First-principles data

Task: estimate the PET-OMat-S (machine-learned potential) result for ordered TiVSi1.5Ge0.5 (Pmmm).
Answer: minimum optical phonon frequency ω_min at the Γ point (imaginary modes negative) 22.51 1/cm

Task: estimate the GGA-PBEsol result for HfO7TiY2 (Cm).
Answer: lattice parameter a 6.745 Å, b-axis length 9.393 Å, c 5.381 Å, density ρ 5.110 g/cc, mean nearest-neighbour distance 1.940 Å and lattice parameter β (conventional cell) 100.3 deg

Experimentally, YSi2 (P6/mmm) has a volume of 17.53 Å³/atom (diffraction).
Task: estimate the r²SCAN result for hexagonal yttrium disilicide.
Answer: volume 19 Å³/atom

Q: What does PBE+D3(BJ) give for Br2Cl3F3 (Cm) ((001) plane strained biaxially by +2.25%)?
A: The mh* (harmonic average over directions) is 3.545 m_e, the strain energy is 0.441 meV/atom and the mean in-plane stress (negative in compression) is 0.292 GPa.

Task: estimate the MACE-MPA-0 (machine-learned potential) result for ordered Ge0.25Si0.75 (Pmn2_1) ((001) plane strained biaxially by -1.5%).
Answer: minimum optical phonon frequency ω_min at the Γ point (imaginary modes negative) 100.6 1/cm

Task: estimate the GGA-PBE result for Ruddlesden–Popper Li2Nb2O7Sr (I4/mmm).
Answer: effective mass of electrons 0.43 m_e

Q: What does GGA-PBE give for ordered InSb0.25As0.75 (P-43m)?
A: The volume is 31 Å³/atom.

Task: estimate the GGA-PBEsol result for Fe2MnNi (C2/m) (remark: doubtful).
Answer: volume 10 Å³/atom

Task: estimate the PET-OMAD-S (machine-learned potential) result for SSe2Sn6Te3 (C2/m) ((001) plane strained biaxially by -1%).
Answer: volume 28 Å³/atom

Q: What does GGA-PBEsol give for AlIn3PSb3 (R3m) (remark: doubtful: the gap is so narrow that the bands may be inverted)?
A: The effective mass of electrons is 0.03 m_e.

Task: estimate the GGA-PBE result for Ag6BSi2 (P-62m).
Answer: density of states within about 0.2 eV of the Fermi energy 0.312 states/eV per atom

Task: estimate the PBE+D3(BJ) result for copper antimony ditelluride (CuSbTe2) (Pmn2_1).
Answer: density ρ 7.538 g/cc, mean nearest-neighbour distance 2.877 Å, lattice parameter a 3.792 Å, b-axis length 13.03 Å, c 3.926 Å and mean first-shell distance at the Te site 2.882 Å

Q: What does MACE-MPA-0 (machine-learned potential) give for N2NbTi (P4/mmm) (uniaxial strain ∥ [100]: +1%)?
A: The volume is 10 Å³/atom.

Task: estimate the LAK result for AlCoGaPd (P4mm) (remark: doubtful: it includes the strain energy of another functional's geometry).
Answer: E_f -0.4 eV/atom

Task: estimate the GGA-PBEsol result for MoS2TaTe2 (P-6m2).
Answer: density of states within about 0.2 eV of the Fermi energy 0.704 states/eV per atom

As measured, Cu2HgI4 (I-42m) has a band gap of 1.96 eV (film, optical measurement).
Q: What does GGA-PBE give for beta-Cu2HgI4 (I-42m) (-1.2% uniaxial strain along [110])?
A: The theoretical band gap is 0.5 eV.